Relaxed structures from a DFT study of Ir on Li's site in LiNbO3 (R3c)

They can include metastable forms and reference structures, such as a clean host or a free molecule. Learned potentials proposed many of the starting structures, and made any amorphous part.

A periodic cell (IrLi37Nb38O114, charge -2), relaxed in r2SCAN with forces of up to 0.12 eV/Å left:
190
Lattice="7.7065 10.3818 4.6279 12.8441 -1.4831 -4.6279 -5.1376 11.8649 -4.6279" pbc="T T T"
O 8.392 8.939 -7.615
O 6.032 10.46 -7.502
O 8.591 11.755 -7.474
Li 10.276 8.943 -6.974
Li 5.096 8.85 -6.891
Li 7.673 13.369 -6.855
Nb 10.283 14.753 -6.265
Nb 10.247 5.938 -6.247
Nb 2.572 10.376 -6.235
Nb 7.681 10.386 -6.219
O 9.271 4.55 -5.382
O 11.927 5.732 -5.384
O 6.828 5.775 -5.363
O 4.467 7.474 -5.36
O 1.575 8.989 -5.366
O 11.807 9.015 -5.379
O -0.838 10.168 -5.389
O 12.135 11.932 -5.365
O 4.138 13.437 -5.363
O 6.793 14.624 -5.353
O 11.967 14.647 -5.382
O 9.606 16.346 -5.385
O 11.845 17.88 -5.369
O 12.219 2.977 -5.332
O 9.567 7.452 -5.332
O 6.722 8.997 -5.29
O 4.224 10.191 -5.323
O 9.36 10.184 -5.317
O 1.863 11.896 -5.348
O 6.986 11.899 -5.279
O 9.27 13.465 -5.31
Li 7.74 16.276 -4.656
Li 10.301 2.915 -4.649
Li 2.592 7.426 -4.621
Li 7.702 7.404 -4.575
Li 12.814 7.387 -4.63
Li 5.116 11.849 -4.58
Li 10.259 11.85 -4.617
Li -0.081 11.891 -4.611
Li 12.851 16.298 -4.629
Nb -2.792 13.382 -4.081
Nb 12.816 4.383 -3.954
Nb 10.271 17.752 -3.952
Nb 10.273 -0.084 -3.898
Nb 7.71 4.451 -3.921
Nb 0.014 8.874 -3.916
Nb 5.155 8.891 -3.898
Nb 10.25 8.902 -3.915
Nb 2.562 13.329 -3.916
Nb 7.69 13.324 -3.892
Nb 12.826 13.351 -3.926
Nb 15.41 17.849 -3.935
O 5.819 1.515 -3.051
O 3.613 3.103 -3.097
O 11.136 4.241 -3.059
O 3.285 6.003 -3.05
O 13.486 5.976 -3.075
O 11.243 7.523 -3.057
O -1.681 8.722 -3.054
O 13.7 8.709 -3.056
O 0.663 10.426 -3.054
O 13.793 11.975 -3.069
O -1.598 12.062 -3.08
O 11.155 13.17 -3.061
O -1.966 14.889 -3.058
O 3.256 14.877 -3.055
O 13.536 14.895 -3.06
O 6.118 16.392 -3.053
O 16.393 16.449 -3.066
O 3.466 17.609 -3.05
O 8.584 17.582 -3.07
O 13.73 17.629 -3.065
O 8.549 -0.202 -3.041
O 10.951 1.487 -3.02
O 8.68 3.075 -3.036
O 13.795 3.092 -2.99
O 6.04 4.276 -3.049
O 8.384 5.984 -3.046
O 0.993 7.514 -3.039
O 6.122 7.534 -2.989
O 3.456 8.725 -3.045
O 8.588 8.724 -3.003
O 5.828 10.428 -3.001
O 10.945 10.437 -3.027
O 16.057 10.444 -3.046
O 3.558 11.973 -3.043
O 8.672 11.969 -3.004
O 0.891 13.179 -3.046
O 6.017 13.169 -2.997
O 16.311 13.151 -3.02
O 8.388 14.876 -3.04
O 0.993 16.415 -3.047
O 11.267 16.417 -3.048
O 10.93 19.292 -3.035
Li -0.064 14.812 -2.362
Li 7.694 1.461 -2.327
Li -0.018 5.91 -2.279
Li 5.162 5.914 -2.288
Li 10.257 5.917 -2.338
Li 15.366 5.887 -2.333
Li 2.537 10.399 -2.292
Li 12.826 10.367 -2.308
Li 5.121 14.813 -2.281
Li 10.282 14.812 -2.307
Li 15.409 14.833 -2.317
Li 7.788 19.229 -2.32
Li 7.707 10.374 -2.156
Nb 0.105 2.885 -1.667
Nb -0.11 11.883 -1.67
Nb 5.239 20.58 -1.707
Nb 10.267 2.915 -1.636
Nb 5.138 2.952 -1.608
Nb 2.585 7.415 -1.603
Nb 12.828 7.369 -1.631
Nb 17.919 7.41 -1.627
Nb 7.7 7.451 -1.555
Nb 5.15 11.847 -1.565
Nb 10.262 11.858 -1.585
Nb 15.368 11.883 -1.592
Nb 2.553 16.296 -1.603
Nb 7.715 16.303 -1.614
Nb 12.864 16.317 -1.618
O 19.088 10.676 -0.9
O 4.142 1.61 -0.761
O 1.875 3.001 -0.79
O 11.846 5.996 -0.758
O 14.364 10.466 -0.77
O 1.614 11.658 -0.755
O 14.662 13.437 -0.753
O 9.626 13.463 -0.788
O 6.71 14.946 -0.751
O 1.659 20.555 -0.772
O 2.034 -0.09 -0.744
O 6.824 2.767 -0.745
O 4.494 4.523 -0.743
O 9.575 4.473 -0.737
O 6.732 6.045 -0.71
O 1.599 6.073 -0.706
O 9.402 7.216 -0.735
O 14.502 7.215 -0.742
O 4.259 7.25 -0.721
O 1.867 8.944 -0.735
O 12.141 8.917 -0.745
O 17.226 8.878 -0.654
O 4.118 10.495 -0.726
O 9.27 10.535 -0.68
O 11.939 11.688 -0.721
O 4.43 13.391 -0.711
O 1.584 14.929 -0.726
O 11.872 14.969 -0.746
O 4.244 16.119 -0.739
O 9.392 16.157 -0.734
O 1.883 17.834 -0.735
O 7.009 17.837 -0.737
O 4.146 19.359 -0.747
O 7.073 8.954 -0.627
O 6.778 11.652 -0.644
O 16.904 11.735 -0.584
Li 7.684 4.418 0
Li 2.651 4.514 0.029
Li 5.164 8.938 0.041
Li 10.247 8.899 -0.045
Li 15.365 8.876 0.026
Li 2.524 13.314 -0.003
Li 7.724 13.356 -0.035
Li 12.824 13.357 0.016
Li 5.122 17.767 0.032
Nb 10.256 5.841 0.658
Nb 5.145 5.928 0.707
Nb 2.51 10.405 0.679
Nb 12.863 10.353 0.681
Nb 5.134 14.823 0.703
Nb 10.287 14.85 0.702
Nb 7.759 10.453 0.949
O 8.593 12.151 1.324
O 8.765 8.947 1.534
O 6.19 13.49 1.523
O 3.463 5.743 1.565
O 11.033 7.386 1.551
O 5.816 7.468 1.585
O 3.525 9.028 1.585
O 13.83 8.984 1.571
O 5.957 10.211 1.572
O 11.179 10.157 1.55
O 8.637 14.722 1.594
O 5.81 16.372 1.569
Li 5.097 11.907 2.169
Li 10.41 11.878 2.172
Li 7.686 7.4 2.315
Ir 7.841 10.948 3.839

A periodic cell (IrLi37Nb38O114, charge +1, atomic moments summing to 0.9 μB), relaxed in r2SCAN with forces of up to 0.11 eV/Å left:
190
Lattice="7.7065 10.3818 4.6279 12.8441 -1.4831 -4.6279 -5.1376 11.8649 -4.6279" pbc="T T T"
Ir 7.691 10.39 -8.983
O 8.419 8.973 -7.678
O 6.072 10.436 -7.668
O 8.565 11.744 -7.7
Li 10.295 8.89 -6.95
Li 5.12 8.857 -6.932
Li 7.705 13.376 -6.937
Nb 10.292 5.934 -6.23
Nb 2.571 10.365 -6.236
Nb 7.71 10.364 -6.158
Nb 10.269 14.834 -6.227
O 12.16 3.02 -5.368
O 9.287 4.569 -5.361
O 6.822 5.749 -5.357
O 11.957 5.753 -5.355
O 4.457 7.483 -5.357
O 9.592 7.48 -5.375
O 1.583 9.013 -5.355
O 11.848 9.014 -5.368
O -0.875 10.2 -5.354
O 4.255 10.198 -5.369
O 1.894 11.918 -5.368
O 12.163 11.92 -5.368
O 4.14 13.458 -5.369
O 9.274 13.457 -5.378
O 6.814 14.644 -5.369
O 11.948 14.648 -5.358
O 9.586 16.368 -5.356
O 11.852 17.91 -5.369
O 6.738 8.997 -5.323
O 9.394 10.227 -5.338
O 7.001 11.911 -5.348
Li 10.287 2.984 -4.636
Li 2.572 7.414 -4.619
Li 7.719 7.392 -4.602
Li 12.845 7.41 -4.619
Li 0.021 11.849 -4.633
Li 5.128 11.86 -4.616
Li 10.289 11.878 -4.609
Li 7.705 16.306 -4.62
Li 12.822 16.31 -4.619
Nb 10.232 0.034 -3.967
Nb -2.491 13.373 -3.982
Nb 15.428 17.686 -4.002
Nb 7.723 4.447 -3.928
Nb 12.852 4.443 -3.92
Nb 0 8.895 -3.921
Nb 5.124 8.89 -3.909
Nb 10.288 8.888 -3.913
Nb 2.566 13.329 -3.928
Nb 7.707 13.35 -3.918
Nb 12.855 13.352 -3.926
Nb 10.271 17.797 -3.919
O 8.603 -0.173 -3.059
O 10.976 1.51 -3.058
O 3.567 3.089 -3.061
O 8.706 3.073 -3.059
O 13.849 3.078 -3.054
O 11.17 4.251 -3.055
O -1.593 11.979 -3.057
O 8.702 11.984 -3.054
O 0.883 13.162 -3.06
O 11.175 13.163 -3.059
O 0.988 16.427 -3.052
O 6.137 16.415 -3.052
O 11.273 16.437 -3.056
O 10.957 19.343 -3.054
O 5.827 1.541 -3.04
O 6.033 4.266 -3.041
O 3.26 5.995 -3.047
O 8.393 5.985 -3.05
O 13.529 5.982 -3.046
O 0.996 7.535 -3.045
O 6.126 7.533 -3.036
O 11.274 7.521 -3.048
O -1.679 8.708 -3.048
O 3.451 8.724 -3.035
O 8.607 8.711 -3.048
O 13.734 8.72 -3.049
O 0.682 10.439 -3.048
O 5.816 10.438 -3.046
O 10.971 10.429 -3.046
O 16.103 10.43 -3.048
O 3.558 11.98 -3.05
O 13.845 11.977 -3.046
O 6.03 13.171 -3.048
O 16.31 13.165 -3.047
O -1.874 14.873 -3.041
O 3.253 14.879 -3.046
O 8.399 14.886 -3.049
O 13.541 14.882 -3.049
O 16.41 16.41 -3.046
O 3.457 17.607 -3.048
O 8.597 17.618 -3.046
O 13.74 17.624 -3.048
Li 7.704 1.479 -2.303
Li 0.007 5.944 -2.316
Li 5.143 5.936 -2.303
Li 10.278 5.92 -2.313
Li 15.4 5.919 -2.312
Li 2.564 10.382 -2.308
Li 7.709 10.376 -2.308
Li 12.85 10.382 -2.323
Li 0.014 14.828 -2.29
Li 5.142 14.821 -2.309
Li 10.289 14.829 -2.317
Li 15.425 14.824 -2.309
Li 7.718 19.273 -2.309
Nb 0.041 3.023 -1.673
Nb 17.919 7.414 -1.657
Nb 5.189 20.742 -1.665
Nb 5.158 2.984 -1.638
Nb 10.273 2.956 -1.614
Nb 2.565 7.414 -1.603
Nb 7.709 7.411 -1.606
Nb 12.848 7.409 -1.606
Nb -0.01 11.863 -1.615
Nb 5.143 11.863 -1.609
Nb 10.28 11.863 -1.614
Nb 15.401 11.867 -1.626
Nb 2.583 16.293 -1.642
Nb 7.705 16.311 -1.609
Nb 12.872 16.345 -1.632
O 4.126 1.581 -0.751
O 1.687 2.783 -0.753
O 17.291 8.964 -0.764
O 19.619 10.459 -0.768
O 1.786 0.034 -0.731
O 6.806 2.785 -0.73
O 4.451 4.495 -0.73
O 9.58 4.486 -0.736
O 1.571 6.046 -0.737
O 6.71 6.05 -0.73
O 11.854 6.044 -0.73
O 4.243 7.236 -0.722
O 9.386 7.221 -0.734
O 14.528 7.23 -0.74
O 12.161 8.944 -0.723
O 1.88 8.954 -0.732
O 7.027 8.957 -0.744
O 4.141 10.505 -0.735
O 9.283 10.501 -0.744
O 14.431 10.503 -0.736
O 1.674 11.69 -0.733
O 6.817 11.687 -0.742
O 11.957 11.684 -0.736
O 17.108 11.685 -0.742
O 4.455 13.409 -0.737
O 9.602 13.406 -0.743
O 14.734 13.397 -0.733
O 1.573 14.947 -0.743
O 6.714 14.949 -0.727
O 11.856 14.965 -0.747
O 4.237 16.143 -0.726
O 9.384 16.139 -0.737
O 1.856 17.852 -0.74
O 7.025 17.853 -0.733
O 4.103 19.436 -0.708
O 1.664 20.681 -0.728
Li 7.699 4.447 0.002
Li 2.567 4.461 0.006
Li 5.146 8.906 -0.014
Li 10.274 8.897 -0.011
Li 15.408 8.888 0.005
Li 7.724 13.34 -0.022
Li 2.57 13.355 -0.03
Li 12.842 13.354 -0.018
Li 5.149 17.809 -0.003
Nb 5.138 5.93 0.707
Nb 10.279 5.903 0.688
Nb 2.552 10.401 0.688
Nb 7.712 10.377 0.701
Nb 12.85 10.382 0.697
Nb 5.14 14.829 0.703
Nb 10.317 14.846 0.671
O 3.461 5.743 1.584
O 10.946 7.435 1.606
O 5.83 7.468 1.598
O 3.552 9.015 1.574
O 8.703 9.013 1.559
O 13.842 9.019 1.582
O 6.027 10.198 1.558
O 11.168 10.214 1.581
O 8.397 11.928 1.556
O 6.128 13.464 1.588
O 8.614 14.657 1.567
O 5.822 16.367 1.587
Li 7.742 7.424 2.281
Li 5.153 11.846 2.272
Li 10.273 11.882 2.254

A periodic cell (IrLi37Nb38O114, charge +3, atomic moments summing to 0.9 μB), relaxed in r2SCAN with forces of up to 0.10 eV/Å left:
190
Lattice="7.7065 10.3818 4.6279 12.8441 -1.4831 -4.6279 -5.1376 11.8649 -4.6279" pbc="T T T"
Ir 7.689 10.408 -9.074
O 8.388 9.001 -7.807
O 6.128 10.49 -7.76
O 8.572 11.656 -7.804
Li 5.121 8.892 -6.969
Li 10.28 8.891 -6.969
Li 7.709 13.36 -6.956
Nb 10.303 5.941 -6.234
Nb 2.564 10.353 -6.233
Nb 7.687 10.373 -6.164
Nb 10.257 14.843 -6.234
O 12.157 3.011 -5.369
O 9.279 4.579 -5.369
O 6.812 5.746 -5.376
O 11.957 5.756 -5.355
O 4.455 7.476 -5.378
O 9.583 7.49 -5.4
O 1.576 9.015 -5.353
O 6.727 8.99 -5.371
O 11.845 9.019 -5.38
O -0.899 10.212 -5.369
O 4.265 10.199 -5.399
O 9.381 10.221 -5.392
O 1.902 11.923 -5.369
O 6.995 11.915 -5.375
O 12.172 11.922 -5.375
O 9.268 13.448 -5.402
O 4.141 13.475 -5.374
O 6.82 14.645 -5.381
O 11.945 14.639 -5.37
O 9.593 16.373 -5.354
O 11.87 17.924 -5.367
Li 10.284 3.002 -4.652
Li 0.049 11.831 -4.654
Li 12.803 16.294 -4.65
Li 2.564 7.41 -4.624
Li 7.711 7.397 -4.617
Li 12.85 7.418 -4.623
Li 5.121 11.868 -4.621
Li 10.283 11.871 -4.631
Li 7.702 16.317 -4.625
Nb 10.158 0.102 -3.993
Nb -2.391 13.383 -4.025
Nb 15.378 17.642 -4.009
Nb 12.854 4.444 -3.918
Nb 7.739 4.453 -3.945
Nb -0.009 8.892 -3.921
Nb 5.117 8.893 -3.92
Nb 10.284 8.883 -3.928
Nb 2.563 13.323 -3.94
Nb 7.712 13.363 -3.924
Nb 12.829 13.362 -3.939
Nb 10.271 17.806 -3.92
O 5.82 1.541 -3.061
O 10.977 1.53 -3.074
O 3.551 3.083 -3.06
O 8.705 3.077 -3.069
O 13.854 3.072 -3.064
O 6.025 4.27 -3.06
O 11.168 4.26 -3.063
O 3.251 5.989 -3.056
O 8.391 5.985 -3.06
O 6.127 7.541 -3.06
O 11.273 7.529 -3.056
O -1.699 8.71 -3.064
O 3.448 8.717 -3.053
O 8.599 8.715 -3.07
O 13.737 8.717 -3.058
O 0.676 10.444 -3.062
O 5.815 10.438 -3.067
O 10.952 10.436 -3.071
O 16.103 10.434 -3.062
O -1.589 11.975 -3.067
O 3.559 11.987 -3.058
O 8.702 11.987 -3.07
O 13.846 11.983 -3.055
O 0.884 13.17 -3.071
O 6.035 13.167 -3.063
O 11.171 13.172 -3.06
O 16.311 13.167 -3.057
O 3.252 14.896 -3.051
O 8.394 14.897 -3.055
O 13.533 14.895 -3.07
O 0.992 16.441 -3.056
O 6.135 16.436 -3.055
O 11.278 16.442 -3.063
O 3.464 17.625 -3.062
O 13.741 17.632 -3.065
O 10.96 19.364 -3.067
O 8.592 -0.145 -3.044
O 13.53 5.981 -3.048
O 0.985 7.541 -3.047
O -1.87 14.869 -3.046
O 16.383 16.427 -3.042
O 8.605 17.626 -3.046
Li 7.687 1.499 -2.29
Li 10.28 5.933 -2.32
Li 15.395 5.918 -2.323
Li 0 5.965 -2.328
Li 5.143 5.958 -2.315
Li 2.568 10.378 -2.323
Li 7.707 10.381 -2.322
Li 12.825 10.374 -2.32
Li 0.023 14.84 -2.291
Li 5.157 14.818 -2.318
Li 10.273 14.833 -2.331
Li 15.409 14.803 -2.294
Li 7.72 19.274 -2.324
Nb 5.18 3.029 -1.67
Nb 0.079 3.066 -1.705
Nb 17.896 7.425 -1.683
Nb 15.361 11.862 -1.657
Nb 2.603 16.262 -1.662
Nb 5.166 20.697 -1.669
Nb 10.282 2.964 -1.618
Nb 2.565 7.411 -1.606
Nb 7.705 7.424 -1.617
Nb 12.849 7.413 -1.609
Nb -0.004 11.86 -1.619
Nb 5.146 11.863 -1.618
Nb 10.272 11.855 -1.622
Nb 7.705 16.317 -1.608
Nb 12.851 16.326 -1.625
O 1.812 0.048 -0.78
O 4.146 1.575 -0.778
O 7.022 8.962 -0.75
O 17.308 8.97 -0.759
O 9.281 10.497 -0.752
O 6.821 11.687 -0.753
O 11.955 11.669 -0.751
O 17.126 11.684 -0.775
O 1.868 17.891 -0.774
O 4.14 19.396 -0.756
O 1.681 2.795 -0.744
O 6.806 2.79 -0.747
O 4.447 4.495 -0.735
O 9.592 4.504 -0.74
O 1.559 6.046 -0.749
O 6.7 6.061 -0.745
O 11.854 6.051 -0.741
O 4.238 7.236 -0.728
O 9.382 7.231 -0.746
O 14.534 7.224 -0.75
O 1.883 8.955 -0.738
O 12.169 8.951 -0.734
O 4.142 10.506 -0.744
O 14.44 10.497 -0.737
O 1.679 11.69 -0.74
O 4.469 13.414 -0.743
O 9.6 13.405 -0.748
O 14.741 13.395 -0.747
O 11.858 14.947 -0.742
O 1.583 14.968 -0.745
O 6.717 14.957 -0.727
O 9.385 16.138 -0.743
O 4.239 16.152 -0.732
O 7.029 17.869 -0.745
O 1.704 20.707 -0.747
Li 7.716 13.335 -0.052
Li 2.564 4.486 0.006
Li 7.697 4.463 -0.018
Li 5.146 8.911 -0.041
Li 10.267 8.898 -0.034
Li 15.389 8.872 -0.005
Li 12.852 13.324 -0.029
Li 2.585 13.359 -0.019
Li 5.175 17.788 -0.005
Nb 5.141 5.939 0.705
Nb 10.271 5.908 0.677
Nb 2.545 10.407 0.671
Nb 7.708 10.383 0.693
Nb 12.841 10.38 0.701
Nb 5.143 14.822 0.706
Nb 10.329 14.839 0.657
O 3.461 5.74 1.579
O 5.83 7.478 1.595
O 10.962 7.471 1.57
O 3.556 9.019 1.577
O 8.699 9.016 1.558
O 13.849 9.024 1.579
O 6.027 10.209 1.556
O 11.168 10.202 1.584
O 8.397 11.929 1.552
O 6.127 13.459 1.6
O 8.602 14.664 1.56
O 5.811 16.378 1.58
Li 7.723 7.422 2.238
Li 5.132 11.855 2.237
Li 10.269 11.853 2.234
O 6.817 11.906 3.867

A periodic cell (IrLi37Nb38O114, charge +6, atomic moments summing to 1.8 μB), relaxed in r2SCAN:
190
Lattice="7.7065 10.3818 4.6279 12.8441 -1.4831 -4.6279 -5.1376 11.8649 -4.6279" pbc="T T T"
Ir 7.694 10.374 -9.086
O 8.347 9.015 -7.804
O 6.234 10.531 -7.83
O 8.563 11.612 -7.812
Li 10.297 8.872 -6.953
Li 7.722 13.369 -6.952
Li 5.106 8.886 -6.929
Nb 10.312 5.944 -6.213
Nb 2.57 10.357 -6.217
Nb 10.25 14.858 -6.214
Nb 7.735 10.369 -6.096
O 9.273 4.581 -5.352
O 6.818 5.746 -5.364
O 4.468 7.489 -5.372
O 9.586 7.497 -5.393
O 6.74 8.99 -5.365
O 11.836 9.021 -5.374
O 4.275 10.201 -5.396
O 9.421 10.235 -5.353
O 1.897 11.931 -5.356
O 7.005 11.915 -5.376
O 12.163 11.933 -5.369
O 9.277 13.449 -5.395
O 4.14 13.468 -5.368
O 6.824 14.633 -5.377
O 11.953 14.648 -5.353
O 11.887 17.94 -5.357
O 12.162 2.987 -5.349
O 11.958 5.742 -5.339
O 1.568 9.03 -5.342
O -0.934 10.229 -5.35
O 9.599 16.383 -5.341
Li 10.294 3.036 -4.67
Li 0.033 11.829 -4.665
Li 12.795 16.309 -4.666
Li 2.564 7.431 -4.615
Li 7.718 7.396 -4.598
Li 12.838 7.403 -4.615
Li 5.129 11.864 -4.609
Li 10.294 11.883 -4.591
Li 7.722 16.31 -4.612
Nb 10.068 0.156 -4.051
Nb -2.362 13.476 -4.013
Nb 15.41 17.553 -4.015
Nb 12.858 4.441 -3.907
Nb 7.756 4.452 -3.932
Nb -0.011 8.896 -3.909
Nb 5.119 8.898 -3.901
Nb 10.295 8.877 -3.895
Nb 2.545 13.305 -3.936
Nb 7.72 13.365 -3.906
Nb 12.81 13.401 -3.94
Nb 10.283 17.814 -3.905
O 10.997 1.495 -3.067
O 3.558 3.105 -3.05
O 8.706 3.06 -3.07
O 13.884 3.066 -3.058
O 11.171 4.233 -3.062
O -1.711 8.692 -3.059
O 8.606 8.713 -3.052
O 5.818 10.442 -3.054
O 16.083 10.427 -3.052
O 0.65 10.459 -3.061
O -1.64 11.987 -3.067
O 8.708 11.989 -3.053
O 13.828 11.979 -3.055
O 0.867 13.178 -3.07
O 6.042 13.16 -3.056
O 16.313 13.154 -3.051
O 13.55 14.907 -3.066
O 6.144 16.416 -3.052
O 11.303 16.454 -3.063
O 3.483 17.614 -3.056
O 13.765 17.676 -3.065
O 10.959 19.384 -3.055
O 8.569 -0.131 -3.035
O 5.797 1.538 -3.042
O 6.027 4.273 -3.043
O 3.26 6.009 -3.046
O 8.394 5.978 -3.04
O 13.517 5.975 -3.033
O 6.136 7.548 -3.047
O 11.279 7.516 -3.041
O 0.985 7.556 -3.036
O 3.45 8.726 -3.043
O 13.712 8.722 -3.048
O 10.952 10.432 -3.041
O 3.552 11.991 -3.043
O 11.177 13.178 -3.039
O -1.805 14.907 -3.03
O 3.256 14.892 -3.048
O 8.4 14.897 -3.044
O 16.386 16.366 -3.027
O 1.004 16.46 -3.045
O 8.625 17.615 -3.034
Li 10.292 5.917 -2.351
Li 2.551 10.378 -2.351
Li 7.661 1.506 -2.269
Li 15.332 5.894 -2.316
Li 0.01 6.013 -2.318
Li 5.156 5.982 -2.304
Li 7.709 10.38 -2.316
Li 12.791 10.372 -2.299
Li 5.173 14.79 -2.305
Li 10.28 14.848 -2.342
Li 15.417 14.779 -2.256
Li 0.055 14.861 -2.263
Li 7.788 19.233 -2.312
Nb 0.104 3.135 -1.781
Nb 17.751 7.423 -1.816
Nb 5.244 20.556 -1.809
Nb 5.187 3.056 -1.673
Nb 15.287 11.869 -1.688
Nb 2.626 16.227 -1.675
Nb 10.304 2.898 -1.646
Nb 2.568 7.423 -1.593
Nb 7.711 7.423 -1.604
Nb 12.844 7.41 -1.589
Nb -0.074 11.877 -1.646
Nb 5.138 11.861 -1.611
Nb 10.268 11.862 -1.602
Nb 7.714 16.315 -1.591
Nb 12.88 16.36 -1.634
O 4.11 1.573 -0.78
O 9.581 4.471 -0.753
O 1.649 11.72 -0.751
O 17.124 11.701 -0.798
O 1.874 17.899 -0.787
O 1.655 2.742 -0.713
O 6.796 2.782 -0.738
O 4.447 4.505 -0.71
O 11.857 6.031 -0.736
O 1.557 6.055 -0.74
O 6.698 6.067 -0.73
O 4.235 7.247 -0.709
O 9.386 7.222 -0.724
O 14.536 7.222 -0.742
O 12.162 8.943 -0.706
O 17.351 8.95 -0.703
O 1.866 8.967 -0.738
O 7.033 8.961 -0.731
O 4.126 10.515 -0.731
O 9.275 10.504 -0.728
O 14.428 10.5 -0.712
O 6.814 11.679 -0.735
O 11.95 11.665 -0.728
O 4.476 13.416 -0.735
O 9.608 13.414 -0.728
O 14.738 13.395 -0.739
O 1.58 14.974 -0.738
O 6.726 14.959 -0.709
O 11.882 14.964 -0.742
O 9.397 16.149 -0.733
O 4.248 16.15 -0.715
O 7.033 17.877 -0.746
O 4.111 19.45 -0.719
Li 5.143 8.931 -0.125
Li 10.256 8.895 -0.117
Li 7.726 13.334 -0.112
Li 7.666 4.447 -0.033
Li 2.559 4.524 0.006
Li 15.358 8.858 0.016
Li 12.859 13.319 -0.028
Li 2.587 13.386 -0.037
Li 5.206 17.773 0.011
Nb 10.245 5.784 0.602
Nb 2.454 10.486 0.604
Nb 10.392 14.872 0.625
Nb 5.139 5.94 0.715
Nb 7.696 10.399 0.69
Nb 12.836 10.379 0.719
Nb 5.142 14.829 0.717
O 3.47 5.758 1.602
O 11.004 7.412 1.573
O 5.837 7.504 1.623
O 3.48 9.016 1.569
O 8.682 9.011 1.596
O 13.836 9.027 1.601
O 6.009 10.222 1.566
O 11.134 10.201 1.625
O 8.406 11.927 1.566
O 6.142 13.449 1.62
O 8.63 14.703 1.582
O 5.82 16.366 1.602
Li 7.722 7.366 2.162
Li 5.1 11.881 2.162
Li 10.3 11.898 2.173
O 6.876 8.975 3.895
O 9.291 10.4 3.863
O 6.85 11.828 3.882
